1. BaTiO3 (P63/mmc): DFT (PBEsol) atomic volume 14.4 Å³/atom [measured: BaTiO3 (R3m): volume = 12.84 Å³/atom (diffraction)]
2. SnGe4Se5 (R3m): DFT (PBEsol) atomic volume 22.7 Å³/atom
3. SiO2 (P213): DFT (PBEsol) atomic volume 15.4 Å³/atom [measured: volume = 15.29 Å³/atom (diffraction)]
4. Ag2MgSiS4 (I-4, tetragonal), (001)-plane biaxial strain: +1.5%: SevenNet-0 (machine-learned potential) atomic volume 22.4 Å³/atom
5. AgCoY2 (P4/mmm, tetragonal): DFT (PBEsol) atomic volume 20.4 Å³/atom
6. ScLaO3 (I4/mcm, tetragonal), at p = 10 GPa: SevenNet-0+D3(BJ) (machine-learned potential) atomic volume 12.4 Å³/atom [measured: ScLaO3 (Pnma) at ambient pressure: volume = 13.31 Å³/atom (diffraction)]
7. Zr2TiNiSi4 (Pm), -2% biaxial strain in the (010) plane: PET-OMAD-S (machine-learned potential) atomic volume 15.2 Å³/atom
8. SnCuO2 (P4mm, tetragonal): DFT (LDA) (remark: doubtful: it relaxed to a cell whose proportions differ from the given one's by over 8%) atomic volume 13.7 Å³/atom
9. CdZnCa8O10 (R-3m, rhombohedral): MACE-MPA-0 (machine-learned potential) atomic volume 13.6 Å³/atom
10. MoP (P-6m2): DFT (PBE) atomic volume 14.7 Å³/atom [measured: volume = 14.35 Å³/atom (diffraction)]
11. Cu3K3As2 (R-3m, rhombohedral), (0001)-plane biaxial strain: +1.5%: DFT (PBE) atomic volume 25.9 Å³/atom
12. CuTa (R-3m, rhombohedral), (0001)-plane biaxial strain: +2.25%: PET-MAD-S 1.6 (machine-learned potential) atomic volume 15.7 Å³/atom
13. PbCdAg2 (Fm-3m, cubic): DFT (r2SCAN) atomic volume 21.5 Å³/atom
14. SnCd2Li4GeS8 (Pm, monoclinic), at p = 0.5 GPa: MACE-MPA-0 (machine-learned potential) atomic volume 22.4 Å³/atom
15. TiC3O8 (C2): DFT (r2SCAN) atomic volume 8.9 Å³/atom
16. Al2GaInO6 (R3, rhombohedral), at p = 4 GPa: DFT (PBE) atomic volume 9.9 Å³/atom